Task: estimate the r²SCAN+rVV10 result for TiV2MoO6 in R3 ((11-20) in-plane biaxial strain of -2.4%) (remark: doubtful).
Answer: largest single-site spin moment (m_max) 1.825 μB

Q: What does DFT (LDA) give for La2Mn2O3Se2 in I4/mmm?
A: The largest single-site spin moment (m_max) is 4.492 μB.
When it is measured, the ordered moment is 4.147 μB (for Mn, 6 K, neutron powder diffraction).

Q: What does HSE03 give for ErPdBi in F-43m?
A: The largest single-site spin moment (m_max) is 3.023 μB.

Task: estimate the DFT-r2SCAN result for BaCrF6 in R-3m ((0001) in-plane biaxial strain of -1%).
Answer: largest single-site spin moment (m_max) 1.782 μB, energy difference ΔE with respect to the unstrained lattice 1.152 meV per atom and mean in-plane stress σ∥ (positive = tensile) -1.470 GPa

Q: What does DFT-r2SCAN give for MnS2 in R-3m ((0001) in-plane biaxial strain of +3.6%)?
A: The largest single-site spin moment (m_max) is 3.253 μB.
In experiments on unstrained MnS2 (Pa-3), the ordered moment is 5 μB (for Mn, 4.2 K).

Q: What does DFT-HSE06 give for LaMnSbO6 in P312?
A: The largest single-site spin moment (m_max) is 2.759 μB.

Q: What does MS-PBEl give for CsVS2 in C2/c?
A: The largest single-site spin moment (m_max) is 0.000 μB.

Q: What does PBEsol+SOC give for Ba2CuNiO4 in C2/m ((001) in-plane biaxial strain of -2%)?
A: The largest single-site spin moment (m_max) is 0.463 μB and the maximum absolute local orbital moment is 0.017 μB.